| Formula | Symmetry | Case | Functional | Remark | Mean atomic volume [Å^3/atom] | expt. |
|---|---|---|---|---|---|---|
| MoNi₅Al₄ | #123 | - | AM05 | - | 11.9 | - |
| CaZrPb₂O₆ | #216 | - | HSE06 hybrid DFT | - | 14.4 | - |
| Mg₃V₂O₈ | #166 | - | r2SCAN meta-GGA | - | 11.2 | - |
| V₄NO | #109 | - | GGA-PBEsol | - | 10.4 | - |
| Mo₄AuGeC₂ | #187 | - | r2SCAN meta-GGA | - | 13.6 | - |
| PtCu | #221 | - | r2SCAN meta-GGA | - | 13.4 | - |
| Ba₂Pt₂Pd₂P₃ | #119 | - | HSE06 hybrid DFT | - | 20.1 | - |
| YInIr2O7 | Imma | - | r2SCAN meta-GGA | - | 11.6 | - |
| BaSrLaTaO6 | Cm | -3% uniaxial strain along [001] | r2SCAN meta-GGA | - | 15.6 | - |
| Co₄CuSn₅ | #123 | - | PET-OMat-S (machine-learned potential) | - | 16.5 | - |
| SbS2 | C2/m | -1.5% biaxial strain in the (001) plane | r2SCAN+D3(BJ) | - | 23.6 | - |
| Co₃Pt | #139 | ε_[001] = -1.5%, uniaxial | MACE-MPA-0 (machine-learned potential) | - | 12.2 | - |
| HgZn4S4Te | Imm2 | - | HSE06 hybrid DFT | - | 22.6 | - |
| La₃Sb₂Te | #164 | - | MACE-MPA-0 (machine-learned potential) | - | 34.9 | - |
| anti-CdI2-type Ti2O | P-3m1 | - | MS0 | - | 12.2 | - |
| Ca₈Pd | #225 | - | PET-OMat-S (machine-learned potential) | - | 39.4 | - |
| BaTiO₃ | #11 | - | r2SCAN meta-GGA | - | 19.2 | BaTiO3 (R3m): volume = 12.83 Å³/atom (diffraction) |
| V₂NiAl₂B₂ | #65 | -3% biaxial strain parallel to (001) | MACE-MPA-0 (machine-learned potential) | - | 10.5 | - |
| Y₃InN | #221 | - | r2SCAN meta-GGA | doubtful: two programs disagree under PBEsol | 22.3 | - |
| ordered ZnS₀.₅Se₀.₂₅Te₀.₂₅ | #121 | - | GGA-PBEsol | - | 22.0 | - |
| Co2MnGa | P4/mmm | started as P4/mmm (form 1) | GGA-PBEsol | - | 11.3 | - |
| Cs₂RuF₆ | #225 | - | r2SCAN meta-GGA | - | 20.3 | - |
| Ag₂AlBSe₄ | #82 | - | r2SCAN-L | - | 22.0 | - |
| Sr₂ZrPt₃Sb₄ | #115 | - | CHGNet 0.3.0 (machine-learned potential) | doubtful: it relaxed to a cell whose proportions differ from the given one's by over 8% | 24.4 | - |